Compound; Symmetry; Case; Theory; Work function Φ [eV]; observed
Cu2GeSe3; Cc; (010) surface, 6.0 Å film; PBE; 5.2; -
pyrite-type PdSe₂(100); -; 9.3 Å film; PBE; 4.8; PdSe2 (puckered pentagonal layered, Pbca): work function = 4.88 eV (film, 20 layers, Kelvin probe force microscopy)